{"compound": "TiCo2In", "space_group": "Fm-3m, cubic", "system": "fixed HfCo2In cell", "method": "GGA-PBEsol", "remark": "without LO-TO splitting", "highest zone-center phonon [cm-1]": 196}
{"compound": "HfWO5", "space_group": "Amm2, orthorhombic", "method": "r²SCAN", "remark": "without LO-TO splitting", "highest zone-center phonon [cm-1]": 928}
{"compound": "SnHfSi2O8", "space_group": "P2/m", "method": "PET-OMAD-S (machine-learned potential)", "remark": "without LO-TO splitting", "highest zone-center phonon [cm-1]": 894}
{"compound": "Lu6N3S2O", "space_group": "C2/m, monoclinic", "method": "r²SCAN", "remark": "without LO-TO splitting", "highest zone-center phonon [cm-1]": 483}
{"compound": "AlIn3NP3", "space_group": "Cm, monoclinic", "system": "under +3.6% shear between [100] and [010]", "method": "r²SCAN", "remark": "without LO-TO splitting", "highest zone-center phonon [cm-1]": 661}
{"compound": "TaPO5", "space_group": "P4/nmm, tetragonal", "system": "under an applied pressure of 20 GPa", "method": "r²SCAN", "remark": "without LO-TO splitting", "highest zone-center phonon [cm-1]": 1294}
{"compound": "LiCu3TiTe4", "space_group": "P-43m", "system": "+4.5% biaxial strain in the (111) plane, other dimensions held", "method": "HSE", "remark": "without LO-TO splitting", "highest zone-center phonon [cm-1]": 288}
{"compound": "HfZr3Cu2", "space_group": "P4mm", "method": "HSE", "remark": "without LO-TO splitting", "highest zone-center phonon [cm-1]": 205}
{"compound": "GeF4", "space_group": "I-43m, cubic", "system": "under an applied pressure of 1 GPa", "method": "PBEsol+D3(BJ)", "remark": "without LO-TO splitting", "highest zone-center phonon [cm-1]": 714}
{"compound": "Al3BN4", "space_group": "P-43m, cubic", "method": "SOGGA", "remark": "without LO-TO splitting", "highest zone-center phonon [cm-1]": 759}
{"compound": "CaLiBi", "space_group": "I4/mmm, tetragonal", "method": "r²SCAN", "remark": "without LO-TO splitting", "highest zone-center phonon [cm-1]": 290}
{"compound": "LaScPt2Zn", "space_group": "I-4m2, tetragonal", "system": "under biaxial strain of -3% in the (001) plane", "method": "r²SCAN", "remark": "without LO-TO splitting", "highest zone-center phonon [cm-1]": 255}
{"compound": "VRh3", "space_group": "Pm-3m, cubic", "system": "-0.75% [111] uniaxial strain", "method": "HSE12", "remark": "without LO-TO splitting", "highest zone-center phonon [cm-1]": 259}
{"compound": "SrMg5As4", "space_group": "P-3m1, trigonal", "method": "r²SCAN", "remark": "without LO-TO splitting", "highest zone-center phonon [cm-1]": 292}
{"compound": "SnAs2Te4", "space_group": "R-3m, rhombohedral", "method": "r2SCAN+rVV10", "remark": "without LO-TO splitting", "highest zone-center phonon [cm-1]": 192}
{"compound": "Cd4STe3", "space_group": "Amm2, orthorhombic", "method": "Stillinger-Weber (force field)", "remark": "without LO-TO splitting", "highest zone-center phonon [cm-1]": 337}
{"compound": "TaP", "space_group": "I41md", "system": "-3.6% uniaxial strain along [001], other dimensions held", "method": "r²SCAN", "remark": "without LO-TO splitting", "highest zone-center phonon [cm-1]": 431, "experiment": "unstrained TaP (I41md): highest zone-centre phonon = 411 cm⁻¹ (single crystal, Raman at room temperature)"}
{"compound": "rhombohedral Bi2Se3", "space_group": "R-3m, rhombohedral", "system": "+2.4% [11-20] uniaxial strain", "method": "DFT-LDA", "remark": "without LO-TO splitting", "highest zone-center phonon [cm-1]": 177, "experiment": "unstrained Bi2Se3 (R-3m): highest zone-centre phonon = 177.7 cm⁻¹ (4 K, Raman scattering)"}
{"compound": "TiRhAu", "space_group": "C2/c, monoclinic", "method": "PET-OMat-S (machine-learned potential)", "remark": "without LO-TO splitting", "highest zone-center phonon [cm-1]": 223}
{"compound": "Ag2Ga2S3Te", "space_group": "C2, monoclinic", "system": "under biaxial strain of +1.5% in the (010) plane", "method": "GGA-PBEsol", "remark": "without LO-TO splitting", "highest zone-center phonon [cm-1]": 331}
{"compound": "Cd5ZnSSe5", "space_group": "R3", "system": "+1% biaxial strain in the (0001) plane", "method": "HSE", "remark": "without LO-TO splitting", "highest zone-center phonon [cm-1]": 263}
{"compound": "Sc3Tl2InS6", "space_group": "C2/m, monoclinic", "method": "PET-MAD-S 1.6 (machine-learned potential)", "remark": "without LO-TO splitting", "highest zone-center phonon [cm-1]": 307}
{"compound": "K2SeS", "space_group": "P63mc, hexagonal", "system": "under biaxial strain of +1.5% in the (0001) plane", "method": "GGA-PBEsol", "remark": "without LO-TO splitting", "highest zone-center phonon [cm-1]": 356}
{"compound": "Ga2S2Te", "space_group": "Cc, monoclinic", "system": "+3% [100] uniaxial strain", "method": "HSE", "remark": "without LO-TO splitting", "highest zone-center phonon [cm-1]": 390}